Simulation summary

* HfMoC in P3m1: r2SCAN (remark: without LO-TO splitting) top zone-centre optical mode 620 cm-1
* rock-salt potassium bromide: PBE (remark: without LO-TO splitting) top zone-centre optical mode 101 cm-1; vs expt.: KBr (Fm-3m): highest zone-centre phonon = 115 cm⁻¹ (film, far-infrared transmission)
* ZrIrSi3 in I4mm: PET-OMAD-S (machine-learned potential) (remark: without LO-TO splitting) top zone-centre optical mode 480 cm-1
* AlB2-type magnesium diboride in P6/mmm: r2SCAN (remark: doubtful; without LO-TO splitting) top zone-centre optical mode 709 cm-1
* gallium(III) antimonide-I, -1% biaxial strain parallel to (001): PET-MAD-S 1.6 (machine-learned potential) (remark: without LO-TO splitting) top zone-centre optical mode 225 cm-1; vs expt.: unstrained GaSb (zinc blende, F-43m): highest zone-centre phonon = 225.6 cm⁻¹ (Raman scattering)
* BaCu2Se2 in I4/mmm, -0.5% biaxial strain parallel to (001): PBEsol (remark: without LO-TO splitting) top zone-centre optical mode 185 cm-1
* Ru2RhPt in I4/mmm: r2SCAN (remark: without LO-TO splitting) top zone-centre optical mode 220 cm-1
* MgCd2S3 in I-4m2: PBEsol (remark: without LO-TO splitting) top zone-centre optical mode 347 cm-1